KBi(IO3)4 [P21212] / DFT-r2SCAN / electronic permittivity 4.42
orthorhombic dilithium molybdate [Pmn2₁] / r2SCAN+rVV10 / lowest optical vibration at Γ 99 cm⁻¹ / highest vibration at Γ, with the longitudinal shift 949 cm⁻¹ / mean frequency of the polar vibrations 472 cm⁻¹
orthorhombic calcium bromide chloride [Pmn2₁] / DFT-r2SCAN / volume 30 Å³/atom
CsBr2F [P4/mmm] / an independent-particle absorption spectrum (r2SCAN+rVV10, shifted to HSE06's gap) / birefringence at 589 nm 0.937 / calculated height of the onset of absorption above the band gap 0.92 eV
tetragonal Cu₃TaMg₂P₄ [P-42m] / DFT (LDA) / static dielectric constant 14
Ge4Ir6As4S9 [Cmc21] / DFT-HSE06 / calculated band gap 2.2 eV
cubic Li₂NaGe [Fm-3m] / r2SCAN, for the best-conducting or the mean polarisation / energy of the lowest plasmon for the best-conducting or the mean polarisation 2.12 eV
orthorhombic PdK₂As₂ [Cmcm] / DFT-HSE06 / calculated least direct gap 1.60 eV
K5ReO6 [C2/m] / DFT-r2SCAN / net magnetic moment 0.0 μB/atom
Rb2CrSe2 [Ibam] / r2SCAN+rVV10 / density 3.92 g/cm³ / energy above competing phases 46 meV/atom / cohesive energy 3.22 eV/atom
MgNiZn2 [Fm-3m] / DFT-PBEsol / formation energy -0.1 eV/atom
cubic FeTi [Pm-3m] / isotropic Eliashberg theory in r2SCAN / superconducting temperature by isotropic Eliashberg theory in r2SCAN 0.0 K
trigonal PbGe₄Se₅ [P3m1] / DFT-HSE06 / calculated band gap 0.6 eV
tetragonal IrSrN [P4/mmm] / DFT-r2SCAN / width of the clear window above the lowest plasmon 0.00 eV / width of the hyperbolic range of photon energy 0.13 eV / chroma C* 5 / lightness L* 77 / redness a* -1 / yellowness b* 5
orthorhombic caesium peroxide [Immm] / DFT-r2SCAN (remark: without LO-TO splitting) / highest zone-center phonon frequency 822 cm-1; vs observed: highest zone-centre phonon = 742.5 cm⁻¹ (powder, Raman)
trigonal InTiHfN [P-3m1] / DFT-PBEsol / ratio of the highest to the lowest resistivity by direction 2.37 / phonon-limited resistivity at 300 K along the best direction 24.98 μΩ cm / resistivity at 300 K of a square wire 8 nm wide 44.6 μΩ cm